DFT results

compound & space group & theory & result & experimental value \\
\hline
Cs$_{3}$Na$_{2}$LaF$_{9}$ & P$\bar{3}$m1, No. 164 & r2SCAN & electric field gradient (EFG) V$_{zz}$ at sodium nuclei -0.14 ×10²¹ V/m²; η of the EFG at Na 0.64; magnitude of e²qQ/h at the Na site 0.350 MHz; highest-frequency Na NQR line 0.187 MHz; electric field gradient (EFG) V$_{zz}$ at lanthanum nuclei -6.18 ×10²¹ V/m²; η of the EFG at La 0.33 & - \\
Sr$_{3}$RhSn$_{3}$ & C2/m, No. 12 & r2SCAN & electric field gradient (EFG) V$_{zz}$ at rhodium nuclei 5.14 ×10²¹ V/m²; η of the EFG at Rh 0.44 & - \\
Ba$_{5}$Y$_{8}$Zn$_{4}$O$_{21}$ & I4/m, No. 87 & r2SCAN & electric field gradient (EFG) V$_{zz}$ at zinc nuclei 3.78 ×10²¹ V/m²; η of the EFG at Zn 0.29; magnitude of e²qQ/h at the Zn site 11.1 MHz; highest-frequency Zn NQR line 3.29 MHz & - \\
PtSbSe$_{4}$ & C2/m, No. 12 & r²SCAN+rVV10 & electric field gradient (EFG) V$_{zz}$ at antimony nuclei 5.52 ×10²¹ V/m²; η of the EFG at Sb 0.41; magnitude of e²qQ/h at the Sb site 72.5 MHz; highest-frequency Sb NQR line 21.1 MHz & - \\
LaNi2Zn & Pmmn & r2SCAN & electric field gradient (EFG) V$_{zz}$ at lanthanum nuclei -8.22 ×10²¹ V/m²; η of the EFG at La 0.10; magnitude of e²qQ/h at the La site 40.9 MHz; highest-frequency La NQR line 8.76 MHz; electric field gradient (EFG) V$_{zz}$ at nickel nuclei 5.46 ×10²¹ V/m²; η of the EFG at Ni 0.24 & - \\
antimony trifluoride (SbF$_{3}$) & Pnma, No. 62 & r²SCAN+rVV10 & electric field gradient (EFG) V$_{zz}$ at antimony nuclei -34.8 ×10²¹ V/m²; η of the EFG at Sb 0.02; magnitude of e²qQ/h at the Sb site 457 MHz; highest-frequency Sb NQR line 137 MHz & SbF3 (Ama2): field gradient asymmetry 0.052 (for Sb, at 298 K, by nuclear quadrupole resonance), quadrupole coupling 527.1 MHz (for Sb, for ¹²¹Sb, at 298 K, by nuclear quadrupole resonance) \\
Y$_{2}$NiSb & Pnma, No. 62 & r2SCAN & electric field gradient (EFG) V$_{zz}$ at nickel nuclei 8.29 ×10²¹ V/m²; η of the EFG at Ni 0.39; magnitude of e²qQ/h at the Ni site 32.5 MHz; highest-frequency Ni NQR line 16.6 MHz; electric field gradient (EFG) V$_{zz}$ at antimony nuclei 6.07 ×10²¹ V/m²; η of the EFG at Sb 0.50 & - \\
LaCuSe$_{2}$ & P3m1, No. 156 & r²SCAN+rVV10 & electric field gradient (EFG) V$_{zz}$ at lanthanum nuclei 1.58 ×10²¹ V/m²; η of the EFG at La 0.00; magnitude of e²qQ/h at the La site 7.87 MHz; highest-frequency La NQR line 1.69 MHz; electric field gradient (EFG) V$_{zz}$ at copper nuclei -0.99 ×10²¹ V/m²; η of the EFG at Cu 0.00 & - \\
LaAu$_{2}$Sn$_{2}$ & I4/mmm, No. 139 & r2SCAN & electric field gradient (EFG) V$_{zz}$ at lanthanum nuclei 8.87 ×10²¹ V/m²; η of the EFG at La 0.00; magnitude of e²qQ/h at the La site 44.2 MHz; highest-frequency La NQR line 9.47 MHz; electric field gradient (EFG) V$_{zz}$ at tin nuclei -15.3 ×10²¹ V/m²; η of the EFG at Sn 0.00 & - \\
Ca2HfS4 & Pbam & r2SCAN & electric field gradient (EFG) V$_{zz}$ at calcium nuclei 2.22 ×10²¹ V/m²; η of the EFG at Ca 0.74; magnitude of e²qQ/h at the Ca site 2.19 MHz; highest-frequency Ca NQR line 0.443 MHz; electric field gradient (EFG) V$_{zz}$ at hafnium nuclei -16.1 ×10²¹ V/m²; η of the EFG at Hf 0.36 & - \\
Ni$_{2}$Pd$_{8}$Zn & C2/m, No. 12 & r2SCAN & electric field gradient (EFG) V$_{zz}$ at nickel nuclei 2.69 ×10²¹ V/m²; η of the EFG at Ni 0.95; magnitude of e²qQ/h at the Ni site 10.5 MHz; highest-frequency Ni NQR line 6.02 MHz; electric field gradient (EFG) V$_{zz}$ at zinc nuclei -1.07 ×10²¹ V/m²; η of the EFG at Zn 0.33 & - \\
PuZrB4 & P6/mmm & r2SCAN & electric field gradient (EFG) V$_{zz}$ at zirconium nuclei 3.11 ×10²¹ V/m²; η of the EFG at Zr 0.14; magnitude of e²qQ/h at the Zr site 13.2 MHz; highest-frequency Zr NQR line 3.95 MHz; electric field gradient (EFG) V$_{zz}$ at boron nuclei 0.29 ×10²¹ V/m²; η of the EFG at B 0.20 & - \\
La$_{3}$CBi & Cmmm, No. 65 & r²SCAN+rVV10 & electric field gradient (EFG) V$_{zz}$ at carbon nuclei -0.27 ×10²¹ V/m²; η of the EFG at C 0.22; electric field gradient (EFG) V$_{zz}$ at bismuth nuclei -8.11 ×10²¹ V/m²; η of the EFG at Bi 0.92; magnitude of e²qQ/h at the Bi site 82.7 MHz; highest-frequency Bi NQR line 12.8 MHz & - \\
C$_{14}$H$_{14}$BrF$_{3}$O$_{2}$ & P$\bar{1}$, No. 2 & r²SCAN+rVV10 & electric field gradient (EFG) V$_{zz}$ at bromine nuclei 73.0 ×10²¹ V/m²; η of the EFG at Br 0.08; magnitude of e²qQ/h at the Br site 545 MHz; highest-frequency Br NQR line 273 MHz & - \\
Tl$_{5}$InCl$_{6}$ & C2/m, No. 12 & r²SCAN+rVV10 & electric field gradient (EFG) V$_{zz}$ at indium nuclei 0.107 ×10²¹ V/m²; η of the EFG at In 0.01; magnitude of e²qQ/h at the In site 1.99 MHz; highest-frequency In NQR line 0.332 MHz & - \\
CaYB$_{12}$ & Fm$\bar{3}$m, No. 225 & r2SCAN & electric field gradient (EFG) V$_{zz}$ at calcium nuclei 0.00 ×10²¹ V/m²; electric field gradient (EFG) V$_{zz}$ at yttrium nuclei 0.00 ×10²¹ V/m²; electric field gradient (EFG) V$_{zz}$ at boron nuclei -1.22 ×10²¹ V/m²; η of the EFG at B 0.09; magnitude of e²qQ/h at the B site 1.20 MHz; highest-frequency B NQR line 0.600 MHz & - \\